crystal; space group; case; experiment; functional; remark; result
tetragonal Li3In; I4/mmm, no. 139; neutral Li monovacancy (V_{Li}) (site 2 of 2), 32-atom supercell; -; r2SCAN; -; "average nearest-neighbor outward relaxation at the defect site -0.040 angstrom; largest displacement of a host atom 0.076 angstrom"
pyrite-type palladium diselenide; -; (1 1 0) surface plane, thickness t = 4.5 Å; -; PBEsol; -; "average nearest-neighbor distance 2.378 angstrom; slab thickness between the outermost nuclei 4.667 angstrom; shortest interatomic distance 2.318 angstrom"
monoclinic PdNi2; C2/c, no. 15; -; -; PET-OMat-S (machine-learned potential); -; min. optical phonon freq. at Γ (imag. as negative) 101.4 1/cm
BiScSTe2; -; sheet; -; r2SCAN; doubtful; electron affinity χ 5.06 eV
trigonal GaAlP2; P3m1, no. 156; (11-20) surface plane, thickness t = 11.7 Å; -; HSE06@PBE; -; ionisation energy 6.01 eV
zinc-blende GaAs; F-43m; -; volume = 22.59 Å³/atom (diffraction); GFN1-xTB (tight binding); -; V/N 24.1 Å³ per atom
rhombohedral AlNbCSi; R3m, no. 160; -; -; LDA; -; density of states within about 0.4 eV of the Fermi energy 0.292 states/eV per atom
trigonal InAl3N4; P3m1, no. 156; (11-20) surface plane, thickness t = 8.0 Å; -; PBEsol; -; surface formation energy 1.81 J/m^2
L12 Ag3Au; -; -; -; LDA; -; "density of states within about 0.4 eV of the Fermi energy 0.262 states/eV per atom; Hill shear modulus 38.70 GPa; VRH-averaged elastic modulus E 107.0 GPa; ΔH_mix from the Fm-3m end members Ag and Au -46.65 meV atom⁻¹"
B11 TiAg; P4/nmm; -; formation enthalpy = -0.01658 eV/atom (powder, direct synthesis calorimetry); SevenNet-0 (machine-learned potential); -; enthalpy of formation -0.11 eV per atom
hexagonal Ti2GaAs3; P-6m2, no. 187; (11-20) surface plane, thickness t = 5.4 Å; -; PBE; -; surface formation energy 0.85 J/m^2
rhombohedral InSb3Te6; R3m, no. 160; As replacing Te (As_{Te}) (site 2 of 6), substituted fraction x = 1/24; -; PET-OMAD-S (machine-learned potential); doubtful: it includes the strain energy of another functional's geometry; energy of substitution 0.52 eV
HfZr3S8; P1; neutral F interstitial, 24-atom cell; -; PBE; -; "total magnetic moment per cell 1 μB; maximum local spin moment 0.156 μB"
ZrSnS4; P2/m; -; -; optB88-vdW; -; enthalpy of formation -1.17 eV per atom
Ga2S2Se; Imm2; (100) surface, 7.5 Å film; -; HSE06@PBE; -; electron affinity χ 3.64 eV
Na2Ti2Sb2O; I4/mmm; neutral Sb interstitial, 35-atom cell, from the pure elements; -; PET-OMAD-S (machine-learned potential); -; formation energy E_f 2.81 eV